Simulation summary

| Compound | Symmetry | System | experimental value | Theory | Bulk modulus [GPa] |
|---|---|---|---|---|---|
| cubic BaF2 | Fm-3m | - | bulk modulus = 56.9 GPa (fluorite, ultrasonics) | DFT (PBEsol) | 63 |
| zincblende gallium nitride | #216 | - | GaN (4-coordinated): bulk modulus = 189 GPa | PET-OMAD-S (machine-learned potential) | 179 |
| fluorite cadmium fluoride | - | at a pressure of 5 GPa | CdF2 (fluorite, Fm-3m) at ambient pressure: bulk modulus = 105.4 GPa (295 K, adiabatic, ultrasonic pulse) | PET-OMAD-S (machine-learned potential) | 135 |
| TaTiRh6 | #225 | - | - | PET-OMAD-S (machine-learned potential) | 255 |
| RuCuTi2 | #123 | - | - | DFT (PBEsol) | 181 |
| delafossite copper indium oxide | - | at a pressure of 6 GPa | - | DFT (PBEsol) | 163 |
| ordered Sc0.5Al0.5N | #129 | under biaxial strain of +2.4% in the (001) plane | - | DFT (PBEsol) | 192 |
| HfZr2CN2 | #156 | - | - | PET-OMAD-S (machine-learned potential) | 233 |
| ordered In0.5Al0.5N | #160 | under biaxial strain of -1.5% in the (0001) plane | - | DFT (PBEsol) | 176 |
| Al4Sb3As | P-43m | - | - | DFT-LDA | 60 |
| niobium carbide | #194 | at the lattice parameters of NbN | unstrained NbC (Fm-3m): bulk modulus = 300 GPa (room-temperature experiment of Brown et al. 1966) | PET-MAD-S 1.6 (machine-learned potential) | 319 |
| tantalum phosphide | #109 | at a pressure of 8 GPa | TaP (I41md) at ambient pressure: bulk modulus = 225 GPa (synchrotron XRD in a diamond anvil cell) | DFT (PBEsol) | 252 |